First-principles data

When a TiO2/SiO2 superlattice (rutile phase, (001) stacking) (1 and 3 cation planes in turn, stress-free, space group Cmmm, the ideal rutile cell's axes a ≤ b) is calculated with GGA-PBEsol (remark: not checked against measurements), the lattice constant a is 4.297 angstrom, the unit cell parameter b is 4.297 angstrom, the cell length c is 2.757 angstrom, the volume per formula unit is 25.45 Å^3 and the maximum deviation of the cell angles from 90° is 0.9 degrees. As measured, PtSn4 (Ccce) has a = 6.418, b = 11.366, c = 6.384 Å (orthorhombic PtSn4, Ccce setting, diffraction refinement, on the paper's own axes). We ran r²SCAN on PtSn4 (space group Ccce) (axes c < a < b) and found that its lattice constant a is 6.468 angstrom, its unit-cell parameter b is 11.508 angstrom and its unit cell dimension c is 6.435 angstrom. Experimentally, Nb (Im-3m) has a = 3.294 Å (bcc, 293 K, X-ray diffraction). We ran r²SCAN on Nb (space group Im-3m) and found that its lattice constant a is 3.302 angstrom. We ran GGA-PBEsol on polar orthorhombic (Pca21) Hf0.5Zr0.5O2 with Al on 6.25% of the cation sites, Gd on 6.25% of the cation sites and compensating vacancies on 3.12% of the O sites (stress-free, one quasi-random Hf14Zr14Al2Gd2O62 cell) (remark: not checked against measurements) and found that its a is 5.229 angstrom, its b-axis lattice parameter is 5.048 angstrom and its c-axis length is 5.061 angstrom. We ran RPBE on LiB (space group P63/mmc) (remark: the lattice has imaginary phonons at 295 K in one or more functionals) and found that its lattice constant a is 4.0674 angstrom and its unit cell dimension c is 3.1292 angstrom. When layered hexagonal (held flat) Zn0.67Mg0.33O with uncompensated vacancies on 6.25% of the O sites (stress-free, one quasi-random Zn32Mg16O45 cell) is calculated with DFT-LDA (remark: not checked against measurements), the a is 3.365 angstrom and the c-axis length is 4.318 angstrom. We ran r²SCAN on layered hexagonal (held flat) AlN with Gd on 16.7% of the cation sites (clamped to the wurtzite phase's (0001) plane at 0% biaxial strain, one quasi-random Al40Gd8N48 cell) (remark: not checked against measurements) and found that its a is 3.232 angstrom and its c-axis length is 4.801 angstrom. We ran DFT-LDA on boron-doped AlN, hexagonal BN-like polymorph with planarity enforced, 8.33% cation-site doping (clamped to the wurtzite phase's (0001) plane at -1% biaxial strain, one quasi-random Al44B4N48 cell) (remark: not checked against measurements) and found that its a is 3.015 angstrom and its c-axis length is 4.581 angstrom. We ran HSE on Y-doped wurtzite GaN with Y on 41.7% of cation sites (stress-free, one quasi-random Ga28Y20N48 cell) (remark: not checked against measurements) and found that its a is 3.464 angstrom and its c-axis length is 5.329 angstrom. In the lab, In (I4/mmm) shows a = 3.25, c = 4.95 Å (tetragonal). We ran r²SCAN on body-centered tetragonal In and found that its lattice constant a is 3.2317 angstrom and its unit cell dimension c is 5.0327 angstrom. We ran DFT-LDA on anatase-type TiO2 containing 1 oxygen vacancy and 1 Ti-site Ba for every 16 formula units (lowest arrangement found, stress-free, space group Pm, the ideal anatase cell's axes a ≤ b) (remark: not checked against measurements; the anatase cell is partly reconstructed) and found that its lattice constant a is 3.742 angstrom, its unit cell parameter b is 3.775 angstrom, its cell length c is 9.602 angstrom, its volume per formula unit is 33.89 Å^3 and its maximum deviation of the cell angles from 90° is 1.9 degrees. We ran DFT-LDA on wurtzite AlN with 8.33% Ca and 8.33% Zr on the cation sublattice ((0001) film at +2% biaxial strain, one quasi-random Al40Ca4Zr4N48 cell) (remark: not checked against measurements) and found that its a is 3.253 angstrom and its c-axis length is 4.908 angstrom. When Hf0.5Zr0.5O2 in space group Pca2₁ (No. 29) ((101) film at +1% biaxial strain, one quasi-random Hf16Zr16O64 cell) is calculated with DFT-LDA (remark: not checked against measurements), the a is 5.199 angstrom, the b-axis lattice parameter is 5.047 angstrom and the c-axis length is 5.018 angstrom. We ran DFT-LDA on layered hexagonal Al0.75Sc0.25N (layers constrained to be planar) co-doped with 8.33% Zn on the cation sublattice and 8.33% O on the anion sublattice (stress-free, one quasi-random Al32Sc12Zn4N44O4 cell) (remark: not checked against measurements) and found that its a is 3.378 angstrom and its c-axis length is 4.237 angstrom. When wurtzite AlN with 8.33% Mg and 8.33% Si on the cation sublattice ((0001) film at -3% biaxial strain, one quasi-random Al40Mg4Si4N48 cell) is calculated with r²SCAN+rVV10 (remark: not checked against measurements), the a is 3.016 angstrom and the c-axis length is 5.065 angstrom. Experiment gives CaAl2Ge2 (P-3m1) a = 4.175, c = 7.173 Å (powder, X-ray diffraction). We ran r²SCAN on CaAl2Ge2 (space group P-3m1) and found that its lattice constant a is 4.170 angstrom and its unit cell dimension c is 7.150 angstrom.